Computed values

crystal	symmetry	system	theory	theoretical energy gap [eV]	expt.
W3Sn	Pm-3n, No. 223	-	DFT-LDA	0.00	-
SrZnO2	R-3m, No. 166	-1% biaxial strain in the (10-10) plane	HSE06 hybrid DFT	3.82	SrZnO2 (Pnma): band gap = 3.95 eV (nanostructure, optical absorption edge)